Calculated properties

crystal & space group & system & method & result & experimental value \\
\hline
MgHg$_2$Zn$_2$Te$_5$ & R3m, No. 160 & R3m ordering, 36% unlike pairs & r²SCAN & formation energy -0.49 eV/atom & - \\
TiNi$_2$Si$_3$ & R3m, No. 160 & under 3 GPa pressure & r²SCAN & a-axis lattice constant 3.812 Å; lattice constant c 19.15 Å; mass density 5.155 g cm⁻³; avg. NN distance r$_{NN}$ 2.329 Å; minimum first-shell coordination distance d$_{min}$ of Si 2.304 Å; longest Si–X distance (X = first-shell neighbor) 2.735 Å & - \\
Cd$_3$Zn$_2$Se$_5$ & Imm2, No. 44 & - & r2SCAN0 & computed min. direct gap 2.683 eV & Cd0.6Zn0.4Se (alloy, hexagonal wurtzite, P63mc): band gap 2.2 eV (film, 300 K, optical transmission) \\
NbCo$_4$Al$_3$ & I4/mmm, No. 139 & (001)-plane biaxial strain: +2% & PBEsol+DMFT & largest persistent d-electron local moment in the paramagnet 0.356 μ_B; max. d-shell μ$_{inst}$ 1.703 μ_B; effective mass enhancement 1.685 & - \\
Ni$_2$Cu & P$\bar{3}$m1, No. 164 & (0001)-plane biaxial strain: +1.5% & LDA (VWN) & net spin moment 0.29 μB per atom & - \\
CsNaOsO$_4$ & I$\bar{4}$, No. 82 & under uniaxial strain of -1% in the [001] direction & HSE06 & average transverse strain 0.315 % & - \\
RbSc$_5$Te$_8$ & C2/m, No. 12 & under uniaxial strain of -2% in the [100] direction & HSE06 & computed band-gap energy 1.00 eV & - \\
Sn$_6$S$_5$ & C2/m, No. 12 & under uniaxial strain of -0.8% in the [001] direction & r²SCAN & average DOS within approximately ±0.4 eV of the Fermi level 0.260 states/eV per atom; strain energy 0.135 meV atom⁻¹; longitudinal stress in uniaxial tension (+) or compression (−) -0.249 GPa & - \\